{"formula": "TaHfMg3La3O12", "sg": "No. 206", "xc": "DFT-HSE06", "calculated least direct gap [eV]": 5.98}
{"formula": "PbSb2Te4", "sg": "R-3m", "xc": "r²SCAN+rVV10", "calculated least direct gap [eV]": 0.47, "calculated band gap with spin-orbit coupling [eV]": 0.00}
{"formula": "half-Heusler TiFeTe", "xc": "DFT-r2SCAN", "calculated least direct gap [eV]": 1.74}
{"formula": "AgZn6AlTe2S6", "sg": "Fmm2", "xc": "DFT-HSE06", "calculated least direct gap [eV]": 2.50, "calculated band gap with spin-orbit coupling [eV]": 2.44}
{"formula": "Zr2GeAsS4", "sg": "No. 164", "case": "spin-restricted", "xc": "DFT-HSE06", "calculated least direct gap [eV]": 1.24, "density [g/cm³]": 3.67}
{"formula": "Cd3OHBrCl4", "sg": "No. 166", "xc": "HSE06+D3", "calculated least direct gap [eV]": 2.20, "calculated band gap with spin-orbit coupling [eV]": 2.18, "density [g/cm³]": 4.49, "energy above competing phases [meV/atom]": 48}
{"formula": "TiSb12O20", "sg": "No. 197", "xc": "DFT-r2SCAN", "calculated least direct gap [eV]": 3.07}
{"formula": "Al5Ag3S9", "sg": "No. 9", "xc": "DFT-HSE06", "calculated least direct gap [eV]": 2.94}
{"formula": "Sb2O3", "sg": "Fd-3m", "lab value": "band gap 4.2 eV (senarmontite); Sb2O3 (Pccn): band gap 3.32 eV (powder, UV-Vis diffuse reflectance)", "xc": "DFT-HSE06", "calculated least direct gap [eV]": 4.33, "calculated band gap with spin-orbit coupling [eV]": 4.01}
{"formula": "Ga2Fe2S5", "sg": "No. 164", "xc": "DFT-HSE06", "calculated least direct gap [eV]": 2.08}
{"formula": "TiZnCu2S4", "sg": "No. 121", "xc": "DFT-HSE06", "calculated least direct gap [eV]": 1.89, "density [g/cm³]": 3.98}
{"formula": "K7AsS2", "sg": "No. 62", "xc": "HSE06+D3", "calculated least direct gap [eV]": 1.52, "calculated band gap with spin-orbit coupling [eV]": 1.48, "density [g/cm³]": 2.22, "energy above competing phases [meV/atom]": 17}
{"formula": "TlBiTe2 (thallium bismuth ditelluride)", "sg": "No. 166", "xc": "DFT-HSE06", "calculated least direct gap [eV]": 0.68, "calculated band gap with spin-orbit coupling [eV]": 0.00}
{"formula": "MgCd3Te4", "sg": "Amm2", "xc": "DFT-HSE06", "calculated least direct gap [eV]": 1.91, "calculated band gap with spin-orbit coupling [eV]": 1.63}
{"formula": "InGaAs2", "sg": "Pna21", "lab value": "Ga0.5In0.5As (alloy, F-43m): band gap 0.72 eV (polycrystal, 300 K, direct, n = 5e16 to 2.5e18 cm-3, photoconductivity), band gap 0.81 eV", "xc": "DFT-HSE06", "calculated least direct gap [eV]": 0.81, "calculated band gap with spin-orbit coupling [eV]": 0.69}
{"formula": "cubic zirconium tungstate", "sg": "No. 198", "lab value": "band gap 4.0 eV", "xc": "DFT-HSE06", "calculated least direct gap [eV]": 5.27}